When AsBaNi2P (space group No. 107) is calculated with PBEsol (remark: doubtful: the k-mesh, or the interpolation on it, may be too coarse), the density of states N(E) averaged over approximately E_F ± 0.2 eV is 0.752 states/eV per atom. When Ag4Pt (space group No. 229) is calculated with PBE, the volume is 23.0 A^3/atom. We ran GLLB-SC on CdO3Se (space group No. 62) (+1.12% shear strain between [010] and [100]) and found that its theoretical minimum vertical band gap is 5.400 eV. We ran PBEsol on cubic O3SnSr (space group No. 221) (at 5 GPa) and found that its volume is 13.0 A^3/atom. When O3SnSr (Pnma) at ambient pressure is measured, the volume is 13.07 Å³/atom (diffraction). When wurtzite GaP (+0.75% biaxial strain in the (0001) plane) is calculated with HSE06@PBE, the theoretical energy gap is 1.89 eV. Experiment gives GaP (P63mc) a band gap of 2.19 eV (nanostructure, film, 10 K, photoluminescence excitation). When AuAg (space group P-6m2) is calculated with EAM (force field), the E − E(CuPt-type) is 0.270 meV/atom. When Nb3WS8 (space group Cmmm) (at 6 GPa) is calculated with PBEsol, the density of states N(E) averaged over approximately E_F ± 0.4 eV is 0.535 states/eV per atom. We ran PBE+D3(BJ) on AuGaSe2 (space group No. 156) and found that its volume is 23.2 A^3/atom. When BiNaO6Ru2 (space group No. 35) is calculated with RPBE, the density of states N(E) averaged over approximately E_F ± 0.2 eV is 0.522 states/eV per atom. When a 2D sheet of SSeSn is calculated with PBEsol, the E_vac − E_CBM is 5.23 eV. When a 2D sheet of OPb is calculated with LDA, the average nearest-neighbour interatomic distance is 2.290 Å, the thickness between the outermost atoms is 2.393 Å, the cell parameter a is 3.906 Å and the mean Pb-site bond distance (CN = 4) is 2.290 Å. We ran revPBE+U+D3(BJ)-ATM on ordered Mg0.75Zn0.25O (space group No. 221) and found that its volume is 9.5 A^3/atom. When a sheet of W3S4Se2 (+1.2% biaxial strain in its plane) is calculated with r²SCAN, the hole conductivity effective mass (directional harmonic mean) is 1.931 m0, the energy difference ΔE with respect to the unstrained lattice is 4.544 meV/atom and the mean in-plane stress (σ_xx + σ_yy)/2 (negative in compression) is 2.046 N/m. We ran WC on a 2D sheet of O4TiV (-0.75% uniaxial strain in its plane, at right angles to a shortest lattice vector) and found that its net magnetic moment μ is 0.17 μB/atom. When TiMoN2 (space group P-3m1) is calculated with r2SCAN+rVV10, the average electron speed at the Fermi level is 3.698 10⁵ m/s. When SnCdO2 (space group Aem2) (on the lattice of SnGeO2) is calculated with LDA, the hole conductivity effective mass (directional harmonic mean) is 0.873 m0.